DFT results

Task: estimate the SevenNet-l3i5 (machine-learned potential) result for cubic NbNa3S4 [#215].
Answer: bulk modulus B 6 GPa

Task: estimate the PBEsol result for LaPd3B [Pm-3m] (at 4 GPa).
Answer: density of states within about 0.2 eV of the Fermi energy 0.887 states/eV per atom

Q: What does PBE+D3(BJ) give for rhombohedral GeSiC2 [#160]?
A: The a is 3.160 Å, the lattice constant c is 21.14 Å, the mass per unit volume is 3.400 g cm⁻³, the ⟨d_NN⟩ is 1.825 Å, the shortest Si nearest-neighbour distance is 1.825 Å and the longest Si bond length in the first coordination shell is 1.825 Å.

Q: What does PBEsol give for rhombohedral KLuS2 (potassium lutetium sulfide) [#166]?
A: The average electron effective mass is 0.49 m_0.

Task: estimate the PBEsol result for orthorhombic AlInAsP [#25].
Answer: V/N 24.4 A^3/atom

Task: estimate the optB86b-vdW result for tetragonal ZnHgSiSe2S2 [#81] ((110) biaxial strain, ε = -3%).
Answer: hole eff. mass (directional harmonic avg.) 0.557 m_0

Q: What does PBE give for In2AlN3 [Cmc21] (-0.8% biaxial strain in the (100) plane)?
A: The a is 10.36 Å, the lattice parameter b is 5.880 Å, the lattice constant c is 5.460 Å, the mass per unit volume is 5.962 g cm⁻³, the ⟨d_NN⟩ is 1.994 Å and the shortest In nearest-neighbour distance is 2.176 Å.

Q: What does r2SCAN give for monoclinic AlGa2SbAs2 [#8] ((001) biaxial strain, ε = +2%)?
A: The longest Al bond length in the first coordination shell is 2.674 Å and the lattice strain Δd/d_0 of the (001) planes is -1.409 %.

Task: estimate the GLLB-SC result for cubic TlO4Cl [#216] ((001) biaxial strain, ε = +3%).
Answer: calculated E_g^dir 8.601 eV

Task: estimate the r2SCAN result for wurtzite cadmium(II) telluride.
Answer: wavenumber of the lowest-lying optical phonon at the Brillouin zone centre (negative if imaginary) 28.29 cm-1

Task: estimate the vdW-DF2 result for rhombohedral Ge3Sn3N8 [#146].
Answer: average electron effective mass 0.16 m_0

Q: What does WC give for tetragonal Li4NH (lithium nitride hydride) [#88]?
A: The enthalpy of formation is -0.53 eV atom⁻¹.

Q: What does SevenNet-l3i5 (machine-learned potential) give for MgCd2S3 [P63mc]?
A: The V/N is 25.2 A^3/atom.

Q: What does GFN1-xTB (tight binding) give for hcp metallic silver [#194] ((0001) biaxial strain, ε = +3%) (remark: without LO-TO splitting)?
A: The ω_max(Γ) is 173 cm-1.

Task: estimate the PBEsol result for tetragonal Cu2SiO4 [#121] (remark: not the ground state).
Answer: calculated VBM–CBM gap 0.00 eV

Q: What does PW91 give for monoclinic NiPt3GeSi3 [#6]?
A: The V/N is 15.2 A^3/atom.

Q: What does PBE give for Ba4AlSn3 [Pmm2] (+2.4% biaxial strain in the (001) plane)?
A: The V/N is 41.0 A^3/atom.

Task: estimate the WC result for cubic EuTe (europium monotelluride) [#225] (ε_[111] = +2%, uniaxial).
Answer: net magnetization 3.50 μB/atom

Task: estimate the PBE result for tiemannite (mercury(II) selenide) ((111) biaxial strain, ε = +2.4%) (remark: without LO-TO splitting).
Answer: ω_max(Γ) 108 cm-1
Experiment gives unstrained HgSe (F-43m) a highest zone-centre phonon of 133 cm⁻¹ (90 K, Raman scattering).

Q: What does HSE06@PBE give for monoclinic HfO2 [P21/c] (+3% biaxial strain in the (001) plane, other dimensions held)?
A: The calculated VBM–CBM gap is 5.80 eV.
Measurements on unstrained HfO2 (monoclinic, P21/c) find a band gap of 5.8 eV.

Task: estimate the PBE0 result for brookite (titanium(IV) oxide).
Answer: calculated VBM–CBM gap 4.62 eV
In the lab, TiO2 (Pbca) shows a band gap of 3.0 eV (brookite).

Task: estimate the PBE result for tetragonal AgLi3 [#139].
Answer: V/N 17.0 A^3/atom

Q: What does r2SCAN give for trigonal SnGeSi2O8 [#143] (6 GPa)?
A: The relative volume change is -11.57 %.

Q: What does r2SCAN give for monoclinic ZnMg2CdS3Se [#8] ((001) biaxial strain, ε = +1.2%)?
A: The longest S bond length in the first coordination shell is 2.556 Å and the lattice strain Δd/d_0 of the (001) planes is -1.692 %.

Task: estimate the PBE+U result for orthorhombic V2NbNaO8 [#59].
Answer: largest on-site spin moment 0.000 Bohr magnetons

Q: What does PBEsol give for tetragonal TiZrBa2O6 [#123] ((001) biaxial strain, ε = -2.4%)?
A: The calculated VBM–CBM gap is 2.23 eV.
Experimentally, unstrained TiZrBa2O6 (alloy, Pm-3m) has a band gap of 3.3 eV (diffuse reflectance).

Task: estimate the PBE result for cubic barium titanium oxide [#221] ((111) biaxial strain, ε = -2%).
Answer: a 3.994 Å, mass per unit volume 6.081 g cm⁻³, ⟨d_NN⟩ 2.157 Å, shortest Ba nearest-neighbour distance 2.795 Å, longest Ba bond length in the first coordination shell 2.853 Å and lattice strain Δd/d_0 of the (111) planes 1.064 %
Measurements on unstrained BaTiO3 (cubic perovskite, Pm-3m) find a = 4.005 Å (above 120 C) and a density of 6 g/cm³ (approximate).

Q: What does PBE give for kesterite ZnAg2SiSe4 (ε_[100] = -1%, uniaxial)?
A: The V/N is 24.8 A^3/atom.

Task: estimate the PBEsol result for SiGe [P3m1] (+3.6% biaxial strain in the (0001) plane).
Answer: wavenumber of the lowest-lying optical phonon at the Brillouin zone centre (negative if imaginary) 63.42 cm-1

Q: What does r2SCAN+D3(BJ) give for Mo2Re2SSe7 [P3m1] (at 4 GPa)?
A: The a is 3.232 Å, the lattice constant c is 24.67 Å, the mass per unit volume is 8.551 g cm⁻³, the ⟨d_NN⟩ is 2.487 Å, the shortest Re nearest-neighbour distance is 2.491 Å and the longest Re bond length in the first coordination shell is 2.518 Å.

Task: estimate the PBE result for tetragonal NbVO4 [#119].
Answer: V/N 12.4 A^3/atom

Task: estimate the PBEsol result for tetragonal SnTiBa2O6 [#123] ((001) biaxial strain, ε = -1%).
Answer: V/N 13.2 A^3/atom